DFT results

formula, symmetry, case, experimental value, method, remark, cell volume per atom [Å³ per atom]
NbRu2Zn, Fm-3m, at 10 GPa, -, PBEsol, -, 13.7
ZrSnSe3Te, P3m1, -, -, r²SCAN+rVV10, -, 27.5
NaLi3O2, "Pn-3m, no. 224", -, -, PBEsol+D3(BJ), -, 9.6
GaBP2, "P-4m2, no. 115", at 4 GPa, -, LC-ωPBE, -, 14.7
Zr2Mo, "C2/m, no. 12", -, -, vdW-DF-cx, -, 19.5
Ag2InBSe4, I-4, -, -, MACE-MPA-0 (machine-learned potential), -, 24.3
stannite Ag2CdSnS4, -, -, -, PBEsol, -, 23.8
Hf2PdNi3Al2, "P-4m2, no. 115", -, -, r²SCAN-L, -, 14.5
TaNbAsSb, "Pmm2, no. 25", -, -, PET-OMAD-S (machine-learned potential), -, 19.0
BaAu2SnS4, "I222, no. 23", -, -, r2SCAN, -, 26.8
GaSb, -, -, -, PBEsol, -, 28.5
Nb4Te5S3, "Cm, no. 8", -, -, rVV10, -, 25.3
Hg4SSe2Te, "R3m, no. 160", -, -, HSE06, -, 30.0
InNiSb, "F-43m, no. 216", -, -, LDA, -, 19.1
BeZn3S2TeSe, "Amm2, no. 38", -, -, PBEsol, -, 20.6
RbKZn2As2, "P-3m1, no. 164", -, -, revTPSS, -, 26.8
Hf2TiMnAl3, "P6mm, no. 183", -1% uniaxial strain along [11-20], -, r2SCAN, doubtful, 17.2
Fe5Ga, "C2/m, no. 12", +1.6% uniaxial strain along [010], -, PET-OMat-S (machine-learned potential), -, 11.9
Ti4AlN2S, P-6m2, -, -, LDA, -, 12.1
Pb4GeSn3, "Cmm2, no. 35", +1.2% uniaxial strain along [001], -, HSE06, -, 36.8
Cs2NiPdCoS4, "C2/m, no. 12", -, -, HSE06, -, 26.1
CoPt3O6, Cmmm, at 2 GPa, -, r²SCANh, not the ground state, 10.9
A15 V3Ga, -, -3% biaxial strain in the (001) plane, -, r2SCAN, -, 13.1
Mg2Zn3Se4Te, "R3m, no. 160", -1.2% uniaxial strain along [1-100], -, r²SCAN+D3(BJ), -, 24.8
RaCd2Sb2, "P-3m1, no. 164", at 4 GPa, -, r2SCAN, -, 31.3
BaNiRhGe2, "I-4m2, no. 119", -, -, SevenNet-l3i5 (machine-learned potential), doubtful: it relaxed to a cell whose proportions differ from the given one's by over 8%, 21.4
GeSi2, I41/amd, +2.4% biaxial strain in the (001) plane, -, r2SCAN, -, 21.5
Mg6SeTe5, "R3, no. 146", -, -, LDA, -, 31.8
TaTiGe2Si2, "C2/m, no. 12", -, -, SOGGA, -, 14.9
Ca4Te3O, "Pm-3m, no. 221", -, -, HSE06, -, 28.9
WPt2, "Immm, no. 71", -2.25% uniaxial strain along [100], -, HSE06, -, 14.9
PdTe2, "P-3m1, no. 164", -, "volume 23.90 Å³/atom (113 K, diffraction)", PET-OMAD-S (machine-learned potential), -, 23.8